First-principles data

HSE06+D3 gives orthorhombic CdSbP [I212121, no. 24] an energy of formation of -0.02 eV per atom.
HSE06 predicts that Pb2O(SO4) [C2/m] has a calculated band gap of 4.29 eV.
HSE06 predicts that monoclinic Mg2ZnTe3 [Cc, no. 9] has a calculated least direct gap of 2.93 eV.
HSE06 predicts that orthorhombic CuInS2 [Pna21, no. 33] has a calculated least direct gap of 1.34 eV, a calculated band gap with spin-orbit coupling of 1.33 eV, a density of 4.67 g/cm³ and an energy above competing phases of -76 meV/atom. In experiments on CuInS2 (chalcopyrite, I-42d), the band gap is 1.5 eV, the band gap is 1.53 eV (single crystal, 300 K, spectroscopic ellipsometry) and the density is 4.71 g/cm³.
HSE06 gives cubic SnSi53 [F-43m, no. 216] an energy of formation of 0.01 eV per atom.
HSE06 gives rhombohedral Ag12HgS6 [R-3, no. 148] a net moment of 0.00 μB per atom.
PBEsol gives a (130) slab of orthorhombic Ti3CuO [Cmcm, no. 63] a work function of 3.87 eV.
r²SCAN gives a (10-16) slab of hexagonal YPt2In [P63/mmc, no. 194] a surface energy of 1.32 J/m².
HSEsol predicts that orthorhombic Bi11In20AsSe48 [F222, no. 22] has a net moment of 0.00 μB per atom.
r²SCAN+rVV10 gives rhombohedral Cs2AgIn3F12 [R-3m, no. 166] a density of 4.81 g/cm³, an energy above competing phases of 42 meV/atom and a cohesive energy of 4.00 eV/atom.
r²SCAN+rVV10 gives orthorhombic Sc6Mg5Hg [Cmmm, no. 65] a calculated band gap of 0.00 eV.
r²SCAN predicts that a (111) slab of tetragonal BaCd11 [I41/amd, no. 141] has a surface energy of 0.75 J/m².
r²SCANh gives Ca35WN12Te18 [P1] a calculated band gap of 1.38 eV.
HSE06 predicts that tetragonal ZnInGaSe4 [I-4, no. 82] has a calculated least direct gap of 2.25 eV.
r²SCAN gives triclinic Sr7MnRu8F48 [P1, no. 1] a density of 4.77 g/cm³, an energy above competing phases of 18 meV/atom and a cohesive energy of 4.49 eV/atom.
r²SCAN+rVV10 predicts that hexagonal Nb3Se4 [P63/m, no. 176] has a share of the equilibrium shape on {0001} of 0.0 %.